Calculated properties

- FeCoB2 (Pmn21): r2SCAN DOS within ~0.4 eV of EF 0.467 states/eV per atom, spin polarization near EF -41.19 %, largest local spin magnetic moment μ_spin 1.671 μ_B
- C, B on a lattice site in a sheet, doped with 5.56% boron, biaxially strained in-plane by +2%: non-SCC DFTB+LJ (tight binding) calculated energy separation between the highest filled and lowest empty states 0.000 eV
- TiO₂(B) (#12), (001) slab, film 12.7 angstroms in thickness: PBE γ_surf 0.40 J m-2; vs experiment: TiO2 (rutile, P42/mnm): mean surface energy 2.2 J/m² (anhydrous surface)
- Mg₃SSe₂ (#156), (11-20) slab, film 6.2 angstroms in thickness: PBEsol EA 3.27 eV
- SnMg₂ (#189), (10-10) slab, film 14.6 angstroms in thickness: LDA average nearest-neighbour interatomic distance 3.021 Å, slab thickness between the outermost nuclei 12.64 Å, minimum atomic pair distance r_min 2.957 Å
- fcc Ir (#225): LAK DOS within ~0.4 eV of EF 0.935 states/eV per atom
- 3R-MoSSe (R3m), sheet, 2 layers: PBE+D3(BJ) cleavage energy 0.62 J m-2
- AlGaAs₂ (#156), Sn-for-Al substitution, doped at 1 in 9, biaxially strained by -0.8% in the (0001) plane: PET-OMAD-S (machine-learned potential) energy of substitution 0.94 eV
- TaAlN₂O (#9), W-for-Ta substitution, 1 in every 6 substituted: PBE cell length a 9.970 Å, b-axis lattice constant 6.111 Å, cell length c 5.427 Å, mean distance between the dopant and its 4 nearest neighbours 1.899 Å, volume change per atom -0.231 %
- r-BN (R3m), sheet, 1 layer: PBEsol calculated energy gap 4.58 eV; vs experiment: BN (R3m): optical gap 6.15 eV (film, 1 layer, 4 K, deep-UV reflectance contrast)
- monoclinic KO3Cl (P21/m), (010) surface, 11.2 Å film: PBEsol EA 1.64 eV
- Pb₂SrBaO₆ (#44): PBEsol formation energy per atom -1.82 eV/atom
- TaMoN2 (P3m1), (11-20) surface, 4.6 Å film: PBEsol average nearest-neighbour interatomic distance 1.986 Å, slab thickness between the outermost nuclei 3.404 Å, minimum atomic pair distance r_min 1.947 Å
- TaNbN (P31m), C substituting for N (site 1 of 2), 1 in 9: r2SCAN DOS within ~0.4 eV of EF 0.345 states/eV per atom
- Ga₂Zr₃ (#127), (100) slab, film 10.9 angstroms in thickness: LDA WF 3.97 eV
- SnSiO₄ (#113), (100) slab, film 4.5 angstroms in thickness: PBE+D3 (remark: doubtful: it includes the strain energy of another functional's geometry) γ_surf 0.51 J m-2
- alpha-GeS, 2D sheet, 2 ML: LDA (VWN) calculated minimum vertical band gap 1.376 eV; vs experiment: bulk GeS (Pnma): smallest direct gap 1.7 eV (single crystal, 20 K, photoreflectance)
- SnGeSeTe (#11): LDA calculated minimum vertical band gap 0.403 eV
- HfWN2 (P-6m2), (11-20) surface, 8.9 Å film: PBE γ_surf 1.64 J m-2
- Al₄Li₉ (#2): PBEsol volume per atom 16.3 Å3/atom; vs experiment: Al4Li9 (C2/m): volume 17.14 Å³/atom (diffraction)
- CdCl2 (R-3m), sheet, 4 layers: PBE+D3(BJ) cleavage energy 0.20 J m-2
- L1₁-ordered CuPt, (11-20) slab, film 4.1 angstroms in thickness: PBE DOS within ~0.2 eV of EF 1.298 states/eV per atom
- PtSeTe (P3m1), (11-20) surface, 9.8 Å film: PBEsol γ_surf 0.95 J m-2
- Ni₂PtCo₃Fe₂ (#160): PBE volume per atom 11.9 Å3/atom
- Co₇Mo₃Ti₃ (#160): r2SCAN formation energy per atom -0.04 eV/atom
- kieserite-type H₂FeSO₅, neutral O monovacancy (next to 2 H), 36-atom simulation cell: PBEsol (remark: not the ground state; doubtful) calculated largest gap near EF 1.064 eV
- Sn₂SSe₃ (#11), In-for-Sn substitution (next to 1 S and 5 Se), 12.5% In doping: rev-vdW-DF2 cell length a 6.683 Å, b-axis lattice constant 3.835 Å, cell length c 11.69 Å, mean distance between the dopant and its 6 nearest neighbours 2.740 Å, volume change per atom -2.062 %
- PdRuGdSi₂ (#119): PBE formation energy per atom -0.90 eV/atom
- Bi₂ScSbTe₆, Ga-for-Bi substitution (site 2 of 2) in a sheet, 1 in every 4 substituted: WC (remark: doubtful) EA 4.37 eV
- La4N2Se3 (Pnnm), (100) surface, 10.8 Å film: PBE γ_surf 0.81 J m-2
- Re₂Na₂AsP (#99), Se-for-P substitution, doped at 1 in 4, biaxially strained by +3% in the (001) plane: PBE DOS within ~0.4 eV of EF 0.507 states/eV per atom
- Mg₂AsI (#156), Au-for-Mg substitution (3-fold site), (0001) biaxial strain ε∥ = -0.75% (ordered-cell indexing), 1 of 18 sublattice sites: PBE (remark: doubtful: it includes the strain energy of another functional's geometry) energy of substitution 1.74 eV